{"compound": "Y4InBi3As", "space_group": "P4/nmm", "method": "DFT (r2SCAN)", "density [g/cm³]": 7.31, "energy above competing phases [meV/atom]": 80, "cohesive energy [eV/atom]": 4.26, "states at Fermi level [per eV per atom]": 0.17}
{"compound": "Rb3Sc8S12", "space_group": "C2/m", "system": "(1 0 1) face", "method": "r2SCAN+rVV10", "surface energy [J/m2]": 0.58}
{"compound": "hafnium", "space_group": "Cm", "method": "DFT (r2SCAN)", "volume [Å³/atom]": 22.6, "measured": "Hf (P63/mmc): volume = 22.38 Å³/atom (diffraction)"}
{"compound": "Sc3Ag2Zn2", "space_group": "Immm", "method": "DFT (r2SCAN)", "net moment [μB/atom]": 0.00}
{"compound": "Mo2OsB2", "space_group": "P4/mbm", "method": "DFT (r2SCAN)", "volume [Å³/atom]": 11.1}
{"compound": "yttrium sulfide", "space_group": "Fddd", "system": "(1 0 0) face", "method": "r2SCAN+rVV10", "ionization energy [eV]": 5.56}
{"compound": "V5TcNi2", "space_group": "P-4m2", "method": "DFT (r2SCAN)", "volume [Å³/atom]": 12.6}
{"compound": "SrLaZnSbO6", "space_group": "Pc", "method": "QSGW", "least direct gap by QSGW [eV]": 5.93}
{"compound": "Mo2GeB2", "space_group": "P4/mbm", "system": "slab: large", "method": "DFT (r2SCAN)", "adsorption energy of C by r2SCAN [eV]": 2.33, "adsorption energy of C less that of O by r2SCAN [eV]": 3.26}
{"compound": "CaZr2N3", "space_group": "I4/mmm", "method": "DFT (PBEsol)", "energy of formation [eV/atom]": -1.67}
{"compound": "ZrTe2O8", "space_group": "C2/c", "method": "DFT (r2SCAN)", "volume [Å³/atom]": 12.5}
{"compound": "ordered Hf0.5Ti0.5Rh", "space_group": "I4/mmm", "system": "(3 1 2) face", "method": "DFT (r2SCAN)", "work function [eV]": 3.84}
{"compound": "AcSnGe", "space_group": "Imma", "system": "(013) surface", "method": "DFT (r2SCAN)", "remark": "perhaps lowered by a distortion", "surface energy [J/m2]": 0.49}
{"compound": "titanium dioxide", "space_group": "C2/m", "method": "DFT (r2SCAN)", "remark": "no self-trapped carrier was found", "electron self-trapping energy [eV]": 0.00}
{"compound": "Pb8ThZr6TcO24", "space_group": "R3", "method": "DFT (r2SCAN)", "density [g/cm³]": 8.36, "cohesive energy [eV/atom]": 5.96}
{"compound": "Tl6Cd2Br3Cl7", "space_group": "Pm", "system": "S on Cl's site", "method": "r2SCAN+rVV10, against HSE06's band edges", "defect's deepest level, from the nearer band edge [eV]": 0.46, "dopant acceptor level above the valence-band top [eV]": 0.46}